DFT results

DFT (PBE) run on (100)-oriented monoclinic Sr4CuCoN4 surface (C2/m), 18.6-Å-thick slab finished: EA = 1.21 eV
PBEsol+D3 run on CsCl-type RbI (Pm-3m), (110) surface, 12.3 Å film finished: EA = 1.43 eV [experiment: RbI (Fm-3m): electron affinity = 1.2 eV]
DFT (PBEsol) run on (010)-oriented M-YTaO4 surface, 16.6-Å-thick slab finished: EA = 3.52 eV
DFT (PBEsol) run on (10-10)-oriented wurtzite ZnTe surface (P63mc), 14.8-Å-thick slab finished: EA = 3.58 eV [experiment: ZnTe (cubic, F-43m): electron affinity = 3.5 eV]
vdW-DF2 run on monoclinic ordered W0.5Mo0.5Se1.5Te0.5 (C2/m), ultrathin sheet, 1L nanosheet (remark: doubtful) finished: EA = 4.27 eV
rev-vdW-DF2 run on (100)-oriented tetragonal Sr2ZrSnO6 surface (P4/mbm), 8.7-Å-thick slab finished: EA = 4.15 eV
DFT-LDA run on rhombohedral SnSb2Te4 (R-3m), ultrathin sheet, N = 2 layers finished: EA = 4.51 eV
rev-vdW-DF2 run on (010)-oriented orthorhombic ordered Ga0.2Al0.8Sb surface (Imm2), 10.9-Å-thick slab finished: EA = 4.24 eV
r2SCAN meta-GGA run on (100)-oriented tetragonal VNbO4 surface (I-4m2), 3.9-Å-thick slab finished: EA = 4.67 eV
r2SCAN meta-GGA run on orthorhombic CdSn3O4 (Amm2), ultrathin sheet, N = 2 layers (remark: doubtful) finished: EA = 4.51 eV
HSE06@PBE run on m-GaTe, ultrathin sheet, 1L nanosheet finished: EA = 3.21 eV
optB86b-vdW run on trigonal BiI3 (P-31m), ultrathin sheet, N = 2 layers finished: EA = 4.15 eV
DFT (PBE) run on (010)-oriented monoclinic Pb2SnS3 surface (P21/m), 4.2-Å-thick slab finished: EA = 3.18 eV
MS2 run on WS2, sheet finished: EA = 3.85 eV
PBEsol+D3 run on monoclinic ordered Cd0.5Hg0.5Br2 (C2/m), ultrathin sheet, N = 2 layers finished: EA = 4.91 eV
r²SCAN+rVV10 run on 1T-SnSe2 (P-3m1), ultrathin sheet, N = 3 layers finished: EA = 5.33 eV [experiment: SnSe2 (P-3m1): electron affinity = 5.18 eV (n-type)]
PBE+D3(BJ) run on rhombohedral CNH6F (R3m), ultrathin sheet, N = 3 layers (remark: doubtful) finished: EA = 7.09 eV
DFT (PBEsol) run on (0001)-oriented α-quartz GeO2 surface, 9.5-Å-thick slab finished: EA = 4.90 eV
DFT (PBEsol) run on CaMg2Sb2, (0001) slab, about 8 Å thick, with lead in place of the outermost magnesium finished: EA = 3.20 eV
PBE+D3 run on (110)-oriented thortveitite-type Mg2As2O7 surface (C2/m), 15.5-Å-thick slab finished: EA = 4.11 eV
DFT (PBEsol) run on anatase HfO2 (I41/amd), (100) surface, 6.0 Å film finished: EA = 2.52 eV [experiment: HfO2 (phase not stated): electron affinity = 2.7 eV]
DFT-LDA run on Cd2HgSTe2 (Imm2), (010) surface, 4.5 Å film finished: EA = 4.36 eV
HSE06@PBE run on zinc-blende AlAs (F-43m), (110) surface, 4.0 Å film finished: EA = 3.40 eV [experiment: AlAs (zincblende, F-43m): electron affinity = 3.5 eV (298 K)]
DFT (PBEsol) run on (10-10)-oriented hexagonal CsMgCl3 surface (P63/mmc), 12.5-Å-thick slab finished: EA = 1.08 eV
revTPSS run on ordered GeS0.25Te0.5Se0.25, ultrathin sheet finished: EA = 3.26 eV
DFT-LDA run on (110)-oriented zinc-blende ZnS surface (F-43m), 3.9-Å-thick slab finished: EA = 3.70 eV [experiment: electron affinity = 3.8 eV ((110) face, photoemission ionisation energy minus band gap)]
LAK run on GaSe, ultrathin sheet finished: EA = 3.23 eV
HSE06 hybrid DFT run on (11-20)-oriented trigonal ordered In0.5Al0.5P surface (P3m1), 6.0-Å-thick slab finished: EA = 4.21 eV
DFT (PBEsol) run on (0001)-oriented α-Ga2O3 surface, 13.4-Å-thick slab finished: EA = 4.12 eV [experiment: Ga2O3 (β): electron affinity = 4 eV (bulk)]
DFT (PBEsol) run on (11-20)-oriented rhombohedral ordered InP0.2As0.8 surface (R3m), 4.3-Å-thick slab finished: EA = 3.62 eV
r²SCAN+D4 run on rhombohedral Bi2Te3 (R-3m), ultrathin sheet, N = 3 layers finished: EA = 4.35 eV [experiment: Bi2Te3 (R-3m): electron affinity = 5.2 eV]
RPBE+D3 run on (001)-oriented tetragonal ordered Sn0.5Ge0.5O2 surface (P-421m), 12.2-Å-thick slab finished: EA = 5.50 eV